DFT results

formula  symmetry  method  remark  result  measured
C₁₈H₁₂IN₃O₃  P-1  rVV10  -  volume 10.4 Å³/atom  -
Mn-Ga-Al compound Mn₆Ga₂Al  C2/m  r2SCAN  -  density 6.233 g/cm³; mean distance to the nearest neighbour 2.612 Å; lattice constant a 4.998 Å; lattice constant b 13.41 Å; lattice constant c 4.361 Å; β of the conventional cell 115.3 °  -
CaLi₄Sb₂ (calcium lithium antimonide)  R-3m  PBEsol  -  mean electron effective mass 0.35 m_e  -
Cr-Pt compound Cr₃Pt  Pm-3m  PBEsol  -  volume 12.3 Å³/atom  Cr3Pt (Pm-3n): volume = 13.08 Å³/atom (diffraction)
CrFeB₄ (chromium iron boride)  P6/mmm  PET-OMat-S (machine-learned potential)  -  elastic constant C44 120.6 GPa; Poisson's ratio (Hill average) 0.264; longitudinal speed of sound in a polycrystal 8.781 km/s; transverse speed of sound in a polycrystal 4.971 km/s; elastic Debye temperature 843.4 K  -
KYbBr₃ (potassium ytterbium bromide)  Pm-3m  PBEsol  -  Poisson's ratio (Hill average) 0.288; longitudinal speed of sound in a polycrystal 3.087 km/s; transverse speed of sound in a polycrystal 1.685 km/s; elastic Debye temperature 172.4 K  -
Mn2Ge  P63/mmc  LDA  -  density of states within about 0.2 eV of the Fermi level 1.110 states/eV per atom; spin polarisation near the Fermi level -2.83 %; largest spin moment on one atom 1.755 μB  -
AgNbN₂ (silver niobium nitride)  R-3m  PBEsol  doubtful  mean electron effective mass 0.37 m_e  -